DFT results

compound; space group; case; method; result; expt.
Cd2HgSe3; I-4m2; -; DFT-PBEsol; volume per atom 28.4 A^3/atom; -
Ga5P2As3; Imm2; +2% uniaxial strain along [010]; PET-OMAD-S (machine-learned potential); volume per atom 21.8 A^3/atom; -
HfZrBa2O6; #123; -; DFT-PBE; volume per atom 14.9 A^3/atom; -
GaScO3; #161; -2% uniaxial strain parallel to [0001]; DFT-PBEsol; electron effective mass 0.50 m_e; -
MnFeBiSrO6; #146; -4.5% uniaxial strain parallel to [0001]; DFT-PBE; "unit-cell parameter a 5.618 Å; c lattice constant 12.90 Å; theoretical density 7.108 g/cm3; ⟨dNN⟩ 2.043 Å; shortest Mn nearest-neighbour distance 1.917 Å; first-shell Mn bond distance (max.) 1.952 Å"; -
LiCu4PBi2; #123; -; DFT-PBEsol; "unit-cell parameter a 3.652 Å; c lattice constant 12.41 Å; theoretical density 7.126 g/cm3; ⟨dNN⟩ 2.463 Å"; -
Mo2W2SeS7; #8; -; PBE+D3(BJ); "shortest W nearest-neighbour distance 2.401 Å; first-shell W bond distance (max.) 2.529 Å"; -
Fe; #139; -1.2% uniaxial strain parallel to [001]; DFT-PBE; net magnetic moment μ 0.00 μB/atom; Fe (bct, I4/mmm): saturation moment per atom = 2.2 μB (40 K, 0.8 nm film on MgO(001), Au capped, polarised neutron reflection)
cubic Mg2Si; -; -; DFT (r2SCAN); "Voigt-Reuss-Hill Poisson ratio ν_VRH 0.161; aggregate compressional wave velocity VP 7.982 km/s; aggregate shear-wave velocity VS 5.074 km/s; θD from elastic constants 600.9 K"; Poisson's ratio = 0.18, Debye temperature = 570 K (from elastic constants, resonant ultrasound)
Al2Ti5C3 MAX phase; -; +1% biaxial strain in (10-10), no Poisson relaxation; DFT-PBEsol; "mean density of states in a window of roughly ±0.2 eV centred on EF 0.336 states/eV per atom; strain energy per atom 3.045 meV atom⁻¹; average in-plane normal stress (+ tensile, − compressive) 3.717 GPa"; -
BiTiO3; P4mm; -; rev-vdW-DF2; "theoretical density 7.834 g/cm3; ⟨dNN⟩ 2.013 Å; unit-cell parameter a 3.950 Å; c lattice constant 4.141 Å; mean distance between the titanium site and the 6 closest atoms 2.039 Å"; -
FeCo2Sn3; Cmmm; +0.5% uniaxial strain along [100]; DFT-PBEsol; "first-shell Fe bond distance (max.) 2.640 Å; ⟨ε⊥⟩ -0.129 %"; -